Computed values

* ScSbGa₂O₆ [R3]: GGA-PBEsol average volume per atom 11.2 A^3/atom
* Ba2TaO4 [I4/mmm], -0.8% uniaxial strain along [001]: MACE-MPA-0 (machine-learned potential) average volume per atom 16.8 A^3/atom
* GeHgS2 [P3m1]: GGA-PBEsol average volume per atom 22.3 A^3/atom
* Al₅N₂PAs₂ [R3m]: MACE-MPA-0 (machine-learned potential) average volume per atom 17.2 A^3/atom
* Pt₃Cr₂ [I4/mmm]: GGA-PBEsol average volume per atom 13.5 A^3/atom
* zinc-blende CdSe, +0.75% strain applied along the [111] axis: Stillinger-Weber (force field) average volume per atom 27.8 A^3/atom; vs observed: unstrained CdSe (P63mc): volume = 28.05 Å³/atom (diffraction)
* Al₄GaInN₂P₄ [Cm]: PET-OMAD-S (machine-learned potential) average volume per atom 17.4 A^3/atom
* Pb₄CdS₄Se [R3m]: GGA-PBEsol average volume per atom 25.0 A^3/atom
* In2B2PAs3 [Cm]: r²SCAN average volume per atom 19.7 A^3/atom
* CdZnNi₂Mg₄Ba₂ [P4mm]: GGA-PBEsol average volume per atom 23.6 A^3/atom
* HfSnPt2Te8 [P2/m]: r2SCAN+rVV10 average volume per atom 29.0 A^3/atom
* gamma-MoC [P6̄m2]: DFT-LDA average volume per atom 10.1 A^3/atom
* MnHgBr2 [C2/m]: GGA-PBEsol average volume per atom 28.4 A^3/atom
* SnSr₆SiNF [F4̄3m]: r2SCAN+SOC average volume per atom 27.5 A^3/atom
* NbSeS [P-3m1], P-3m1 order with 38% unlike pairs: rev-vdW-DF2 average volume per atom 20.2 A^3/atom
* Pd₅SrGe₂ [Immm], under 6 GPa: GGA-PBEsol average volume per atom 16.7 A^3/atom
* Sc₄SeS₃ [Cmmm]: PET-OMAD-S (machine-learned potential) average volume per atom 17.7 A^3/atom
* MgGaInO₄ [R3m], (0001) in-plane biaxial strain of -1.6%: r²SCAN average volume per atom 11.4 A^3/atom
* SrP₆ [Fddd]: SOGGA average volume per atom 19.3 A^3/atom
* Pd₇W [I4/mmm], under 3 GPa: PET-MAD-S 1.6 (machine-learned potential) average volume per atom 14.7 A^3/atom
* HgS [R3m]: PET-MAD-S 1.6 (machine-learned potential) average volume per atom 26.2 A^3/atom; vs observed: HgS (F-43m): volume = 25.05 Å³/atom (diffraction)
* Sn4HgSeTe4 [I4mm]: r²SCAN average volume per atom 30.6 A^3/atom
* Na3VTe4 [P-43m]: GGA-PBEsol average volume per atom 52.9 A^3/atom
* CaInCl3 [R3m]: PET-OMAD-S (machine-learned potential) average volume per atom 30.7 A^3/atom
* PtCd2Ag2 [Cm]: r²SCAN average volume per atom 17.7 A^3/atom
* GaS [R3̄m], (101̄0) in-plane biaxial strain of +1%: HSE06+D3 average volume per atom 22.4 A^3/atom; vs observed: unstrained GaS (P63/mmc): volume = 21.57 Å³/atom (diffraction)
* CuPd₆Nb [Amm2]: GGA-PBEsol average volume per atom 14.4 A^3/atom
* MnP-type PdGe, under 7.5 GPa: PET-OMAD-S (machine-learned potential) average volume per atom 15.1 A^3/atom; vs observed: PdGe (Pnma) at ambient pressure: volume = 15.75 Å³/atom (diffraction)
* Pb4Fe3O8Cl [P4/mmm], at 12 GPa: GGA-PBEsol average volume per atom 12.7 A^3/atom; vs observed: Pb4Fe3O8Cl (P4mm) at ambient pressure: volume = 14.70 Å³/atom (diffraction)
* MgPt2Al [P4/mmm]: MS-PBEl average volume per atom 14.9 A^3/atom
* AlAuS₂ [I4̄2d]: r²SCAN average volume per atom 20.8 A^3/atom
* Be₃Mg₄S₆Se [R3m]: SevenNet-0 (machine-learned potential) average volume per atom 19.6 A^3/atom